DFT results

DFT-HSE06 gives LiSbS2 (C2/c, #15) a calculated smallest direct band-gap energy E_g,dir of 2.66 eV.
DFT-r2SCAN gives LiMn3O6 (Immm, #71) a total magnetic moment per atom of 0.0 μB/atom.
r2SCAN+rVV10 predicts that BaCaBe4N4 (I422, #97) has a theoretical density of 3.69 g/cm³, a ΔE vs. competing phases of 61 meV atom⁻¹ and an E_coh of 5.11 eV/atom.
r2SCAN+D4 predicts that Cd3SbTeSe3I (P63mc) has a total magnetic moment per atom of 0.0 μB/atom.
DFT-HSE06 predicts that Na2ZnSiO4 (Pc) has a calculated E_g of 5.1 eV.
DFT-r2SCAN gives FeO(OH) (P1, #1) a calculated E_g of 1.4 eV.
DFT-PBE predicts that Y2IrHg (Fm-3m, #225) has a total magnetic moment per atom of 0.0 μB/atom.
the RPA on formation and cohesion (on PBEsol's orbitals) predicts that hexagonal YPdAl (P-62m) has an energy of formation from the elements within the RPA of -0.91 eV/atom and a cohesive energy E_coh from ACFDT-RPA of 4.50 eV/atom.
r2SCAN+U gives NaCuFeF6 (Pc, #7) a spin polarisation of the current along its most favourable direction of 0.0 %, a maximum altermagnetic spin splitting of 0.00 eV, an average altermagnetic spin splitting of 0.000 eV and an E(lowest non-altermagnetic order) − E(lowest altermagnetic order) of -1.8 meV per magnetic atom.
When KSbO3 (R-3) is measured, the volume is 15.11 Å³/atom (diffraction). DFT-r2SCAN predicts that KSbO3 (Fd-3m, #227) has an average volume per atom of 14 Å³/atom.
DFT-r2SCAN predicts that Li2RuNbO6 (R3, #146) has a theoretical density of 4.96 g/cm³ and an E_coh of 5.40 eV/atom.
DFT-PBEsol predicts that PrAg4Zn (R3m, #160) (remark: 4f moments left out) has a total magnetic moment per atom of 0.0 μB/atom.